DFT results

TiTaSi4 (space group F222, #22)
functional: PW91
formation energy per atom: -0.50 eV/atom

VFeTiO5 (space group Cm)
functional: r²SCAN
remark: doubtful: it includes the strain energy of another functional's geometry
formation energy per atom: -2.55 eV/atom

Dy6MnSi2S14 (space group P3, #143)
functional: GGA-PBE
formation energy per atom: -1.89 eV/atom

HfO2 (space group P3121, #152)
functional: SCAN
remark: doubtful: it includes the strain energy of another functional's geometry
formation energy per atom: -3.53 eV/atom
lab value: HfO2 (monoclinic, P21/c): formation enthalpy = -1144.7 kJ/mol (298 K)

TiCrN2 (space group Pmm2, #25)
functional: GGA-PBEsol
formation energy per atom: -1.26 eV/atom

gamma-MoC
functional: MACE-MPA-0 (machine-learned potential)
formation energy per atom: -0.08 eV/atom
lab value: formation enthalpy = -0.0435 eV/atom (simple hexagonal, 298 K)

ordered Cs0.5K0.5Br (space group P-3m1, #164)
functional: r²SCAN
formation energy per atom: -2.06 eV/atom

AgInSSe (space group Cc)
functional: GGA-PBEsol
formation energy per atom: -0.40 eV/atom

Ca3BAsO3 (space group P63/mmc, #194)
functional: MACE-MPA-0 (machine-learned potential)
formation energy per atom: -2.46 eV/atom

ordered Mg0.5Cd0.5SnO3 (space group Pmn21, #31)
functional: GGA-PBEsol
formation energy per atom: -1.81 eV/atom

CdBeSeTe (space group P3m1, #156)
functional: GGA-PBE
formation energy per atom: -0.36 eV/atom

Sc4YN5 (space group R-3m, #166)
functional: LDA
remark: doubtful: it includes the strain energy of another functional's geometry
formation energy per atom: -2.24 eV/atom

D022 NbAl3 (space group I4/mmm, #139)
functional: PET-MAD-S 1.6 (machine-learned potential)
formation energy per atom: -0.47 eV/atom

ordered In0.5Al1.5O3 (space group R3, #146)
functional: GGA-PBEsol
remark: doubtful: it includes the strain energy of another functional's geometry
formation energy per atom: -2.66 eV/atom

Ti2N2O (space group Cmc21, #36)
functional: GGA-PBE
remark: doubtful: it includes the strain energy of another functional's geometry
formation energy per atom: -1.80 eV/atom

TiNbN2 (space group P4/mmm)
functional: rev-vdW-DF2
formation energy per atom: -1.58 eV/atom

ordered Mg0.25Zn0.75S (space group Cm, #8)
functional: GGA-PBE
formation energy per atom: -0.95 eV/atom

Ti2Fe3Ga (space group P63/mmc, #194)
functional: PET-OMat-S (machine-learned potential)
formation energy per atom: -0.36 eV/atom

Ti3Mo3C5 (space group Cm, #8)
functional: AM05
formation energy per atom: -0.63 eV/atom

LaScO3 (space group P3m1, #156)
functional: MACE-MPA-0 (machine-learned potential)
formation energy per atom: -3.49 eV/atom

NbFeSb half-Heusler
functional: MS2
formation energy per atom: -0.36 eV/atom

BaAl2ZrO6 (space group P4/mmm)
functional: r²SCAN
formation energy per atom: -3.16 eV/atom

Ni2Bi3 (space group P-3m1, #164)
functional: GGA-PBE
formation energy per atom: 0.13 eV/atom

orthorhombic FeSe2
functional: MS2
remark: doubtful: it includes the strain energy of another functional's geometry
formation energy per atom: -0.51 eV/atom
lab value: formation enthalpy = -108.7 kJ/mol (powder, 298.15 K, assessed thermochemical data)

Cu2AuIn (space group F-43m, #216)
functional: PET-MAD-S 1.6 (machine-learned potential)
formation energy per atom: -0.01 eV/atom

FeNi5 (space group P-3m1, #164)
functional: GGA-PBE
formation energy per atom: -0.01 eV/atom

6H-SiC (space group P63mc, #186), initial structure: P63mc
functional: SevenNet-0+D3(BJ) (machine-learned potential)
formation energy per atom: -0.33 eV/atom
lab value: formation enthalpy = -65.2 kJ/mol (6H, 298 K)

Mg14ZnIn (space group Amm2, #38)
functional: PET-OMat-S (machine-learned potential)
formation energy per atom: -0.02 eV/atom

SrHf7 (space group Pmm2, #25)
functional: GGA-PBE
formation energy per atom: 0.28 eV/atom

Nb3ZrO8 (space group Pmm2, #25)
functional: MACE-MPA-0 (machine-learned potential)
formation energy per atom: -2.69 eV/atom

SnGeHfSiO8 (space group Imm2, #44)
functional: GGA-PBEsol
formation energy per atom: -2.33 eV/atom

VTaNbC3 (space group P3m1, #156)
functional: GGA-PBEsol
formation energy per atom: -0.57 eV/atom